Compound; Symmetry; Method; Mean atomic volume [Å3/atom]; measured
BBe2HO4; Pbca; revPBE; 8.8; volume = 8.27 Å³/atom (diffraction)
Co2MnSn; Fm-3m; vdW-DF2; 14.4; volume = 13.57 Å³/atom (diffraction)
Bi2Cl3Cs3I6; P-3m1; revPBE+D3; 42.7; -
ClInS4Sb2; C2/m; vdW-DF2; 27.5; volume = 24.32 Å³/atom (293 K, diffraction)
B3Ba6BiS12; P2_1/c; LDA; 23.7; volume = 25.68 Å³/atom (293 K, diffraction)
Cs; Fm-3m; r2SCAN+D4; 123.1; Cs (Im-3m): volume = 110.45 Å³/atom (5 K, diffraction)
α-diiron trioxide; -; HSEsol; 9.8; volume = 10.04 Å³/atom (diffraction)
Er; P63/mmc; HSE06+D3; 29.8; volume = 30.64 Å³/atom (diffraction)
AgBr6Cs2Tl; Fm-3m; optB88-vdW; 34.8; -
BaMn2P2; I4/mmm; MS2; 20.6; volume = 21.29 Å³/atom (diffraction)
C16 copper dialuminide; -; LAK; 14.6; volume = 14.96 Å³/atom (diffraction)
Ga2Ru; Fddd; RPBE; 14.8; -